When Ti2Ta2In [I4/mmm] is calculated with DFT (r2SCAN), the calculated band gap is 0.00 eV.

We ran hybrid DFT (HSE06) on Y2Ti3O9 [Pnma] and found that its calculated band gap is 3.90 eV.

When KCu2NbSe4 [Ama2] is calculated with r2SCAN+rVV10, the calculated band gap is 1.59 eV.

When gallium sesquioxide [Cmc2_1] is calculated with TASK, the calculated band gap is 4.45 eV. When Ga2O3 (monoclinic, C2/m) is measured, the band gap is 4.9 eV.

We ran hybrid DFT (HSE06) on Na2MgSiO4 [Pc] and found that its calculated band gap is 5.66 eV.

When LaPtBr [P213] is calculated with hybrid DFT (HSE06), the calculated band gap is 2.68 eV.

When KCu2TaSe4 [Ama2] is calculated with DD-r2SCANH with spin-orbit coupling, the calculated band gap is 2.91 eV.

We ran hybrid DFT (HSE06) on ordered Ga0.75Al0.25N [Cm] and found that its calculated band gap is 3.73 eV. Experimentally, Ga0.75Al0.25N (alloy, amorphous) has an optical gap of 4.1 eV (film, from transmission cutoff near 300 nm, UV-visible transmission).

When tetragonal lead bismuth niobate is calculated with G0W0 with spin-orbit coupling, the calculated band gap is 2.50 eV. Experiment gives PbBi2Nb2O9 (Aurivillius, Cmc21) a band gap of 2.88 eV (undoped, single-phase).

We ran hybrid DFT (HSE06) on Sr4Sn3O10 [I4/mmm] and found that its calculated band gap is 3.73 eV.

We ran hybrid DFT (HSE06) on Y6TeO12 [R-3] and found that its calculated band gap is 4.81 eV.

When rock-salt baria [Fm-3m] is calculated with r2SCAN0, the calculated band gap is 4.23 eV. Experimentally, it has a band gap of 3.9 eV.

We ran hybrid DFT (HSE06) on Rb2PtCl2F4 [I4/mmm] and found that its calculated band gap is 3.34 eV.

We ran HSE06+D3 on HgCd4Te5 [R3m] and found that its calculated band gap is 1.13 eV. As measured, HgCd4Te5 (alloy, F-43m) has a band gap of 1.05 eV (300 K, optical transmission).

When Cs2Se3 [Cmc21] is calculated with hybrid DFT (HSE06), the calculated band gap is 1.65 eV.

We ran DFT (r2SCAN) on CoNi3Si8 [Pm-3m] and found that its calculated band gap is 0.00 eV.

We ran r2SCAN+U on Sr3LaMnCrO8 [Amm2] and found that its calculated band gap is 1.32 eV.

We ran DFT (r2SCAN) on KSi3As3 [Pbam] and found that its calculated band gap is 1.68 eV.

When GeSeS [P2_1/c] is calculated with hybrid DFT (HSE06), the calculated band gap is 2.69 eV.

When Li2Sn2Se3 [C2/c] is calculated with G0W0 with spin-orbit coupling, the calculated band gap is 1.16 eV.

We ran TASK on CuAl3P2Se2 [P-4m2] and found that its calculated band gap is 1.57 eV.

When Ba2OTe [P4/nmm] is calculated with hybrid DFT (HSE06), the calculated band gap is 2.65 eV. In experiments on it, the optical gap is 2.93 eV (for light polarised perpendicular to c, at an unstated temperature, by optical absorption, on a thin flake of a single crystal).

When CrSI [Pmmn] is calculated with hybrid DFT (HSE06), the calculated band gap is 1.36 eV.

When monazite-type lead(II) chromate is calculated with DD-r2SCANH with spin-orbit coupling, the calculated band gap is 3.37 eV. Experimentally, it has a band gap of 2.3 eV.

We ran DD-RSH-CAM with spin-orbit coupling on Al2GeTe [I-42d] and found that its calculated band gap is 1.50 eV.

When InAl2N3 [Cmc21] is calculated with hybrid DFT (HSE06), the calculated band gap is 3.54 eV.

We ran GW (G0W0@r2SCAN) on orthorhombic lithium gallium disulfide (start: r²SCAN) and found that its calculated band gap is 4.90 eV. When it is measured, the band gap is 4.15 eV (orthorhombic Pna21, single crystal, optical absorption).

We ran hybrid DFT (HSE06) on rhombohedral holmium oxide fluoride (remark: 4f levels left out) and found that its calculated band gap is 6.77 eV.

When BaGa2Se4 [P1] is calculated with hybrid DFT (HSE06), the calculated band gap is 3.10 eV.

We ran DFT (r2SCAN) on Ba3Al2P4 [Pnma] and found that its calculated band gap is 1.61 eV.

When dilithium cyanamide [I4/mmm] is calculated with hybrid DFT (HSE06), the calculated band gap is 4.88 eV.

When BaY2MgO5 [Pnma] is calculated with hybrid DFT (HSE06), the calculated band gap is 5.04 eV.